## MgPb3Se2Te2 [#156]
PET-OMat-S (machine-learned potential) results
mean atomic volume: 39.7 A^3/atom

## FeCo2Pt [#225]
PET-OMat-S (machine-learned potential) results
mean atomic volume: 12.6 A^3/atom

## LiZnPS4 [#82], -4.5% biaxial strain in the (001) plane
SevenNet-l3i5 (machine-learned potential) results
mean atomic volume: 21.2 A^3/atom
experimental value: unstrained LiZnPS4 (I-4): volume 20.96 Å³/atom (diffraction)

## LiYHf2O6 [#123]
MACE-MPA-0 (machine-learned potential) results
mean atomic volume: 13.4 A^3/atom

## RhPt2Pd2Au3 [#10], -1% biaxial strain in the (001) plane
DFT-PBE results
mean atomic volume: 16.0 A^3/atom

## NaLaZr2O6 [#38]
DFT-r2SCAN results
mean atomic volume: 14.1 A^3/atom

## TiZrS4 [P3m1], +0.75% uniaxial strain along [11-20]
PET-MAD-S 1.6+D3(BJ) (machine-learned potential) results
mean atomic volume: 21.3 A^3/atom

## Cu [#225]
DFT-r2SCAN results
mean atomic volume: 11.5 A^3/atom
experimental value: volume 11.81 Å³/atom (diffraction)

## delta′-NbN [#194]
r2SCAN+rVV10 results
remark: doubtful: the pseudopotential, basis or grid may have caused an error
mean atomic volume: 11.0 A^3/atom
experimental value: volume 10.55 Å³/atom (diffraction)

## PtGa2 [#140]
PET-MAD-S 1.6 (machine-learned potential) results
mean atomic volume: 16.3 A^3/atom
experimental value: PtGa2 (Fm-3m): volume 17.21 Å³/atom (diffraction)

## PX-phase PbTiO3, -1% uniaxial strain along [001]
DFT-PBE results
mean atomic volume: 15.3 A^3/atom
experimental value: unstrained PbTiO3 (I4/m): volume 14.65 Å³/atom (293 K, diffraction)

## SiC [#156]
MACE-MPA-0 (machine-learned potential) results
mean atomic volume: 10.6 A^3/atom
experimental value: SiC (R3m): volume 10.35 Å³/atom (diffraction)

## Co3Fe2Ni [#25]
DFT-PBEsol results
mean atomic volume: 10.7 A^3/atom

## ZrNiSn [#189]
DFT-r2SCAN results
mean atomic volume: 17.8 A^3/atom
experimental value: ZrNiSn (F-43m): volume 19.04 Å³/atom (diffraction)

## perovskite CdSnO3
DFT (LDA) results
mean atomic volume: 11.8 A^3/atom

## GdNi2B2C [#139]
rSCAN results
mean atomic volume: 10.8 A^3/atom

## ZrSnSSe3 [#156], +2.4% biaxial strain in the (0001) plane
rev-vdW-DF2 results
mean atomic volume: 25.9 A^3/atom

## MnFe3Ni4 [#139], +1% uniaxial strain along [001]
DFT-PBE results
mean atomic volume: 11.5 A^3/atom

## NiCdGe8 [#21]
PET-OMat-S (machine-learned potential) results
mean atomic volume: 19.0 A^3/atom

## TiO2-II [Pbcn]
DFT-PBEsol results
mean atomic volume: 10.2 A^3/atom
experimental value: TiO2 (P42/mnm): volume 10.39 Å³/atom (300 K, diffraction)

## Li2PdCd [#225]
PET-MAD-S 1.6 (machine-learned potential) results
mean atomic volume: 14.9 A^3/atom

## wurtzite InN [P63mc]
rev-vdW-DF2 results
mean atomic volume: 15.8 A^3/atom
experimental value: volume 15.39 Å³/atom (diffraction)

## Mg2CrNi5B2 [#127]
DFT-PBE results
mean atomic volume: 11.2 A^3/atom

## Co3NiSi8 [Pmmm]
PET-OMat-S (machine-learned potential) results
mean atomic volume: 12.8 A^3/atom

## In3GaP2As2 [Cm], +1.6% biaxial strain in the (010) plane
WC results
mean atomic volume: 26.4 A^3/atom

## YSc2Ga2N5 [#44], +0.8% uniaxial strain along [001]
DFT (LDA) results
mean atomic volume: 11.0 A^3/atom

## LiSbBr4 [R-3m]
PBE+D3(BJ) results
mean atomic volume: 26.4 A^3/atom

## L10 FePt
MACE-MPA-0 (machine-learned potential) results
mean atomic volume: 14.1 A^3/atom
experimental value: volume 13.80 Å³/atom (diffraction)

## ScSi2TaO8 [I-4m2], +2% uniaxial strain along [001]
DFT-PBE results
mean atomic volume: 10.8 A^3/atom

## In2O3 [C2/m], +0.5% uniaxial strain along [001]
PET-MAD-S 1.6+D3(BJ) (machine-learned potential) results
mean atomic volume: 13.1 A^3/atom
experimental value: unstrained In2O3 (R-3c): volume 12.61 Å³/atom (diffraction)

## PdTe2 [P-3m1]
r2SCAN+rVV10 results
mean atomic volume: 24.6 A^3/atom
experimental value: volume 23.90 Å³/atom (113 K, diffraction)

## Ta5MoN6 [#187], +1.2% biaxial strain in the (0001) plane
PET-MAD-S 1.6 (machine-learned potential) results
mean atomic volume: 10.9 A^3/atom